Simulation summary

AuCNS (P6_3mc) by PET-MAD-S 1.6 (machine-learned potential) => lowest ω_opt(Γ) (< 0 if imaginary) -63.81 cm⁻¹
fluorite-type LuH2, +1% (111) biaxial strain by r²SCAN => lowest ω_opt(Γ) (< 0 if imaginary) 986.8 cm⁻¹
In2GaP2Sb (Imm2), cell parameters taken from In2GaAs2Sb by PET-OMat-S (machine-learned potential) => lowest ω_opt(Γ) (< 0 if imaginary) 63.12 cm⁻¹
WSSe (R3m) by optB88-vdW => lowest ω_opt(Γ) (< 0 if imaginary) 194.5 cm⁻¹
BaCdBiF (P4/nmm) by r²SCAN => lowest ω_opt(Γ) (< 0 if imaginary) 34.96 cm⁻¹
Pb2SSe (R-3m), at 3 GPa by PET-OMat-S (machine-learned potential) => lowest ω_opt(Γ) (< 0 if imaginary) 55.36 cm⁻¹
4H-SiC, under uniaxial strain of -2.4% in the [0001] direction by GGA-PBEsol => lowest ω_opt(Γ) (< 0 if imaginary) 188.4 cm⁻¹, mean electronic dielectric constant ε_∞ 7.165; vs experimental value: unstrained SiC (4-layer polytype, P63mc): electronic permittivity = 6.78 (along c, fit to measured refractive indices)
ordered Mg2Sn0.5Ge0.5 (P4/mmm) by revPBE => lowest ω_opt(Γ) (< 0 if imaginary) 80.75 cm⁻¹
TiCoBi (F-43m) by MACE-MPA-0 (machine-learned potential) => lowest ω_opt(Γ) (< 0 if imaginary) 210.4 cm⁻¹
Ni4BC (I422) by PET-OMat-S (machine-learned potential) => lowest ω_opt(Γ) (< 0 if imaginary) -181.7 cm⁻¹
Hg2ZnSTe2 (P3m1) by PET-OMat-S (machine-learned potential) => lowest ω_opt(Γ) (< 0 if imaginary) 17.72 cm⁻¹
Ba2TiO4 (I4/mmm), cell parameters taken from Sr2TiO4 by GGA-PBEsol => lowest ω_opt(Γ) (< 0 if imaginary) 123.8 cm⁻¹, mean electronic dielectric constant ε_∞ 5.443
beta-NiAl, under uniaxial strain of -1.6% in the [001] direction by PET-OMat-S (machine-learned potential) => lowest ω_opt(Γ) (< 0 if imaginary) 293.9 cm⁻¹
ordered Al1.5Ga0.5O3 (Cm), +3% (010) biaxial strain by PET-OMAD-S (machine-learned potential) => lowest ω_opt(Γ) (< 0 if imaginary) 148.5 cm⁻¹
ordered Ga0.5Al0.5P (R3m), at p = 0.5 GPa by GGA-PBE => lowest ω_opt(Γ) (< 0 if imaginary) 92.94 cm⁻¹
NaNdO2 (I4_1/amd), cell parameters taken from NaGdO2 by GGA-PBE => lowest ω_opt(Γ) (< 0 if imaginary) 69.14 cm⁻¹
CSi3O8 (Fmm2) by MACE-MPA-0 (machine-learned potential) => lowest ω_opt(Γ) (< 0 if imaginary) -162.1 cm⁻¹
Bi2S3, sheet by LDA => lowest ω_opt(Γ) (< 0 if imaginary) 47.71 cm⁻¹
CaBaSn2O6 (P4/mmm) by rigid-ion Morse (force field) => lowest ω_opt(Γ) (< 0 if imaginary) -42.28 cm⁻¹
In2Al2AsSb3 (R3m) by PET-OMAD-S (machine-learned potential) => lowest ω_opt(Γ) (< 0 if imaginary) 29.34 cm⁻¹
CdHgSSe (P3m1), under uniaxial strain of -1.5% in the [11-20] direction by PET-OMat-S (machine-learned potential) => lowest ω_opt(Γ) (< 0 if imaginary) 31.61 cm⁻¹
Sn3N4 (P31c) by GGA-PBEsol => lowest ω_opt(Γ) (< 0 if imaginary) 58.15 cm⁻¹
ordered Sr0.5Ca0.5F2 (R-3m), +3% biaxial (0001) strain at constant perpendicular cell length by GGA-PBE => lowest ω_opt(Γ) (< 0 if imaginary) 110.5 cm⁻¹
ScVNb2O8 (C222) by PET-OMat-S (machine-learned potential) => lowest ω_opt(Γ) (< 0 if imaginary) 53.10 cm⁻¹